zinc-blende indium antimonide was studied in DFT-PBEsol, where its incompressibility equals 43 GPa. As measured, it has a bulk modulus of 47 GPa (zincblende).
Within r²SCAN+rVV10, CaF2 (space group Fm-3m) is found to have an incompressibility of 93 GPa. Experimentally, it has a bulk modulus of 82.71 GPa (single crystal).
Within optB86b-vdW, rhombohedral B6O (boron suboxide) (space group R-3m) is found to have an incompressibility of 228 GPa. When it is measured, the bulk modulus is 221 GPa (ceramic, 298 K, with <1% B2O3, extrapolated to zero porosity).
orthorhombic MgFe2O4 (magnesium ferrite) (space group Imma) was studied in r²SCAN+rVV10, where its incompressibility equals 187 GPa. Experiment gives MgFe2O4 (spinel, Fd-3m) a bulk modulus of 170.5 GPa (300 K, powder XRD equation of state).